Calculated properties

## Cs2CoI4 (Pnma)
DFT (r2SCAN) results
formation energy: -1.20 eV/atom

## Fe2Mo3O12 (Imm2)
r²SCAN+U results
formation energy: -1.76 eV/atom
experimental value: Fe2Mo3O12 (P21/c): formation enthalpy -702 kcal/mol (298 K)

## Ca₂NI (R3̄m, no. 166)
diffusion Monte Carlo on cohesion (with LDA's fixed nodes, against r²SCAN+rVV10) results
correction by diffusion Monte Carlo to the cohesive energy: -0.29 eV per atom

## FePS₄ (I222, no. 23)
r²SCAN+rVV10 results
formation energy: -0.30 eV/atom

## TaMoTe₂Se₂ (P3̄m1, no. 164)
r²SCAN+rVV10 results
magnetic moment: 0.12 μB/atom

## CsFePO₄ (Pnma, no. 62)
r²SCAN+rVV10 results
calculated least direct gap: 0.91 eV

## Fr₅Zr₂Br₂F₁₁ (C2/m, no. 12)
hybrid DFT (HSE06) results
calculated least direct gap: 5.09 eV

## Nb₂S₂F (C2/m, no. 12), spin-restricted
DFT (PBE) results
bulk modulus: 89 GPa

## RbAu₄Te₂ (P3̄m1, no. 164)
r²SCAN+rVV10 results
volume: 28.3 Å³/atom

## Cs₂CoSiO₅ (R3m, no. 160)
r²SCAN+U results
density: 3.62 g/cm³
energy above competing phases: 123 meV/atom

## MgMn₃Te₄ (P6₃/mmc, no. 194)
DFT (r2SCAN) results
volume: 25.0 Å³/atom

## Cs2HgOBr2 (C2/m)
r²SCAN+rVV10 results
calculated band gap: 2.87 eV

## Nb₅Si₃ (I4/mcm, no. 140)
DFT (LDA) results
density: 7.33 g/cm³
states at Fermi level: 0.39 per eV per atom
experimental value: density 7.2 g/cm³ (α)

## K₂Ca(CO₃)₂ (R3̄m, no. 166)
DFT (r2SCAN) results
volume: 13.7 Å³/atom
experimental value: volume 13.83 Å³/atom (diffraction)

## cubic Cs₂AgBiCl₆
r²SCANh results
magnetic moment: 0.00 μB/atom

## FePt₃ (I4/mmm, no. 139)
DFT (r2SCAN) results
magnetic moment: 1.07 μB/atom
experimental value: FePt3 (disordered, Fm-3m): saturation moment per atom 1 μB (disordered by plastic deformation, 24.9 at.% Fe)

## Hg₂AuSe₂F (C2/m, no. 12)
hybrid DFT (HSE06) results
calculated band gap: 3.12 eV

## GdYZr₃N₅ (R3m, no. 160)
DFT (r2SCAN) results
volume: 13.1 Å³/atom

## SiHF3 (Cmm2)
optB86b-vdW results
magnetic moment: 0.00 μB/atom

## LiFe₄HfN₅ (Cm, no. 8)
DFT (r2SCAN) results
formation energy: -0.54 eV/atom

## KMgSb (P4/nmm, no. 129)
HSEsol results
volume: 31.1 Å³/atom
experimental value: volume 31.65 Å³/atom (diffraction)

## V2O5 (I41), no spin
r²SCAN+U results
calculated band gap: 3.34 eV
experimental value: V2O5 (orthorhombic layered (Pmmn)): optical gap 2.38 eV (optical reflectance)

## TiVIn₂ (P4/mmm, no. 123)
DFT (r2SCAN) results
density: 7.28 g/cm³
energy above competing phases: 50 meV/atom
cohesive energy: 3.68 eV/atom
states at Fermi level: 0.55 per eV per atom

## Sr₃VHO₄ (Pmmm, no. 47)
r²SCANh results
volume: 13.9 Å³/atom

## NaScSi2O6 (C2/c)
DFT (r2SCAN) results
shear modulus: 64 GPa
Young's modulus: 162 GPa

## MgMnO₂(OH)₂ (C2/m, no. 12)
DFT (PBE) results
formation energy: -1.73 eV/atom

## SrTaO₂N (P4/mbm, no. 127)
DFT (PBE) results
magnetic moment: 0.00 μB/atom

## CaThN₂ (I4₁/amd, no. 141)
DFT (r2SCAN) results
volume: 16.7 Å³/atom

## Mn₂O₃(OH) (Pmn2₁, no. 31)
r²SCAN+rVV10 results
density: 4.57 g/cm³
energy above competing phases: 32 meV/atom
cohesive energy: 4.81 eV/atom
states at Fermi level: 0.18 per eV per atom

## Li3AlS3 (C2/m)
r²SCAN+rVV10 results
magnetic moment: 0.00 μB/atom

## Cs2PdI5 (P4/mmm)
r²SCAN+rVV10 results
volume: 43.9 Å³/atom

## Fe₂V₄O₁₃ (P4̄, no. 81)
r²SCAN+U results
largest atomic moment: 3.66 μB
magnetisation: 0.00 T
lead of parallel spins over the best other order: -188.8 meV per magnetic atom